DFT results

## AgBiTeSe (P63mc, hexagonal)
r2SCAN+rVV10 results
remark: without LO-TO splitting
highest phonon wavenumber at q = 0 (without LO–TO splitting): 191 cm⁻¹

## Ba5Ru2O10 (P63/mmc, hexagonal)
r2SCAN results
remark: has imaginary modes; without LO-TO splitting
highest phonon wavenumber at q = 0 (without LO–TO splitting): 736 cm⁻¹

## Ca2ScMoO6 (P21/c, monoclinic)
r2SCAN+U results
remark: without LO-TO splitting
highest phonon wavenumber at q = 0 (without LO–TO splitting): 789 cm⁻¹

## Zr5Ni4Al (P4/m)
r2SCAN results
remark: without LO-TO splitting
highest phonon wavenumber at q = 0 (without LO–TO splitting): 287 cm⁻¹

## Bi4SnSe7 (P-3m1, trigonal)
r2SCAN+rVV10 results
remark: without LO-TO splitting
highest phonon wavenumber at q = 0 (without LO–TO splitting): 181 cm⁻¹

## AgPtF6 (P-1)
r2SCAN results
remark: without LO-TO splitting
highest phonon wavenumber at q = 0 (without LO–TO splitting): 579 cm⁻¹

## Ag2FeGaO4 (P-3m1, trigonal)
r2SCAN+U results
remark: without LO-TO splitting
highest phonon wavenumber at q = 0 (without LO–TO splitting): 686 cm⁻¹

## HfZrC2 (P4/mmm)
r2SCAN results
remark: without LO-TO splitting
highest phonon wavenumber at q = 0 (without LO–TO splitting): 568 cm⁻¹

## C10H12CdN4O4 (P-1, triclinic)
r2SCAN+rVV10 results
remark: without LO-TO splitting
highest phonon wavenumber at q = 0 (without LO–TO splitting): 3245 cm⁻¹

## BaLa2Ge2S8 (Cc)
r2SCAN+rVV10 results
remark: without LO-TO splitting
highest phonon wavenumber at q = 0 (without LO–TO splitting): 414 cm⁻¹

## SrZnTi2O6 (C2/c, monoclinic)
r2SCAN results
remark: without LO-TO splitting
highest phonon wavenumber at q = 0 (without LO–TO splitting): 854 cm⁻¹

## ZrSn(PO4)2 (C2/m, monoclinic)
r2SCAN results
remark: has imaginary modes; without LO-TO splitting
highest phonon wavenumber at q = 0 (without LO–TO splitting): 1184 cm⁻¹

## KCu2(SO4)2(OH)2 (C2/m, monoclinic)
r2SCAN results
remark: without LO-TO splitting
highest phonon wavenumber at q = 0 (without LO–TO splitting): 3619 cm⁻¹

## Cs2Li2ThTe4 (C2/m)
r2SCAN+rVV10 results
remark: without LO-TO splitting
highest phonon wavenumber at q = 0 (without LO–TO splitting): 328 cm⁻¹

## SmZn12 (I4/mmm, tetragonal)
r2SCAN results
remark: without LO-TO splitting
highest phonon wavenumber at q = 0 (without LO–TO splitting): 260 cm⁻¹

## post-perovskite sodium zinc fluoride (Cmcm, orthorhombic)
r2SCAN results
remark: without LO-TO splitting
highest phonon wavenumber at q = 0 (without LO–TO splitting): 472 cm⁻¹

## SrMgP2O7 (strontium magnesium pyrophosphate) (P21/c, monoclinic)
r2SCAN results
remark: without LO-TO splitting
highest phonon wavenumber at q = 0 (without LO–TO splitting): 1192 cm⁻¹

## Mg2MnCr3S8 (R-3m, rhombohedral)
r2SCAN results
remark: without LO-TO splitting
highest phonon wavenumber at q = 0 (without LO–TO splitting): 379 cm⁻¹

## CaMgSc4S8 (R3m, rhombohedral)
r2SCAN results
remark: without LO-TO splitting
highest phonon wavenumber at q = 0 (without LO–TO splitting): 376 cm⁻¹

## BaAgP3O9 (P212121, orthorhombic)
r2SCAN results
remark: without LO-TO splitting
highest phonon wavenumber at q = 0 (without LO–TO splitting): 1275 cm⁻¹

## TaV2MoO6 (R3, rhombohedral)
r2SCAN+U results
remark: without LO-TO splitting
highest phonon wavenumber at q = 0 (without LO–TO splitting): 713 cm⁻¹

## BaCuMgF7 (P21/c, monoclinic)
r2SCAN results
remark: without LO-TO splitting
highest phonon wavenumber at q = 0 (without LO–TO splitting): 571 cm⁻¹

## LiDyO2 (P21/c)
r2SCAN results
remark: without LO-TO splitting
highest phonon wavenumber at q = 0 (without LO–TO splitting): 640 cm⁻¹

## γ-manganese oxyhydroxide (P21/c, monoclinic)
r2SCAN+U results
remark: without LO-TO splitting
highest phonon wavenumber at q = 0 (without LO–TO splitting): 2758 cm⁻¹
experiment: highest zone-centre phonon 2650 cm⁻¹ (gamma-MnOOH, powder, FTIR)